First-principles data

SrBiVO5 in P1 by r2SCAN+rVV10 → volume per atom 15.1 Å³/atom
Fe3Ni4Zn in P4/mmm by r2SCAN meta-GGA → maximum on-site magnetic moment 3.03 Bohr magnetons, μ_0M_s 1.45 T, absolute DOS spin polarization at E_F 49 %, magnetic energy difference ΔE = E_other − E_FM (lowest-energy other order) 48 meV per magnetic atom
ZnMo3N6 in R3m by r2SCAN meta-GGA → theoretical density 7.59 g/cm^3, cohesive energy 5.12 eV per atom
apatite-type Ba10(PO4)6S by r2SCAN meta-GGA → calculated E_gap 3.45 eV
YNb2Al4 in I4/mmm, (101) face by r2SCAN meta-GGA → surface energy γ 1.85 J/m^2
AuGaSiO5 in Aem2 by r2SCAN meta-GGA → magnetic moment per atom 0.00 μ_B/atom
Cs4AgCu4ZnHf2F24 in C2/m by r2SCAN+U → maximum on-site magnetic moment 0.79 Bohr magnetons, μ_0M_s 0.00 T, magnetic energy difference ΔE = E_other − E_FM (lowest-energy other order) -27 meV per magnetic atom
CaCu3SnTc3O12 in Pmmn by r2SCAN+U → theoretical density 6.47 g/cm^3, energy above the lowest-energy combination of other phases 13 meV per atom
yttrium borate in R-3c by r2SCAN+rVV10 → calculated E_gap 5.80 eV
VO in C2/m by r2SCAN+U → volume per atom 10.0 Å³/atom; vs experiment: VO (Fm-3m): volume 8.57 Å³/atom (diffraction)
γ-diindium triselenide by r2SCAN+rVV10 → calculated minimum direct band gap 1.50 eV; vs experiment: band gap 1.81 eV (γ)
antimony(III) fluoride in Ama2 by r2SCAN meta-GGA → volume per atom 16.4 Å³/atom; vs experiment: volume 16.76 Å³/atom (diffraction)
Zr7C2 in R-3m, spin polarisation off by r2SCAN meta-GGA → theoretical density 6.27 g/cm^3, cohesive energy 6.56 eV per atom, density of states at the Fermi energy 0.855 per eV per atom
MgIBr in P3m1 by r2SCAN+rVV10 → volume per atom 30.4 Å³/atom
CuBe4O5 in Ama2 by r2SCAN+U → volume per atom 7.5 Å³/atom
GeMoO5 in P21/c by r2SCAN+rVV10 → theoretical density 5.49 g/cm^3, energy above the lowest-energy combination of other phases 51 meV per atom, cohesive energy 5.43 eV per atom
TlBaF5 in Pmn21 by r2SCAN+rVV10 → theoretical density 7.11 g/cm^3, energy above the lowest-energy combination of other phases 28 meV per atom, cohesive energy 4.31 eV per atom
MnGa2Si3 in Cmmm by r2SCAN meta-GGA (remark: the magnetic order is undecided) → magnetic moment per atom 0.18 μ_B/atom
Zr2Te5 in P63/mmc by r2SCAN+rVV10 → volume per atom 32.8 Å³/atom
chlorine cyanide in Pmmn by HSE06+D3 → calculated minimum direct band gap 7.39 eV, theoretical density 1.66 g/cm^3, energy above the lowest-energy combination of other phases 486 meV per atom
MnFe3PdB4 in P42mc by r2SCAN meta-GGA → bulk elastic modulus 223 GPa
CuAuGeSe3 in I222 by r2SCAN+rVV10 → calculated E_gap 0.00 eV
Ca2Ge2O6(O2) in P-1 by r2SCAN meta-GGA → energy above the lowest-energy combination of other phases 68 meV per atom
CoTcO3 in R3c, (01-15) face by r2SCAN meta-GGA (remark: may be polar) → surface energy γ 1.64 J/m^2